Simulation summary

a hybrid's calculation of manganese's light (HSE06 ΔSCF on r²SCAN+U's structure, scaled to measurement) predicts that Al2 Mg1 S4 (Fd-3m, No. 227) (ion: Mn2+) has a Mn²⁺ photoluminescence (PL) energy of 2.10 eV.
r²SCAN+rVV10 gives C1 S1 Ta2 (P63/mmc, No. 194) a mean atomic volume of 13.5 A^3/atom.
r²SCAN+rVV10 gives Hg1 Te4 Th1 (P4/nbm, No. 125) (face: (0 0 1)) a surface energy weighted by Wulff facet area fractions of 0.21 J m-2, an area fraction of the dominant facet family in the Wulff shape of 47 %, a flatness of the equilibrium crystal shape of 1.67, an elongation of the Wulff polyhedron of 1, a sphericity (Wulff construction) of 0.84 and an E_form (5 nm NP) of -0.573 eV atom⁻¹.
r2SCAN gives Ho3 Pt2 Ru1 (P4/mmm, No. 123) a mean atomic volume of 20.0 A^3/atom.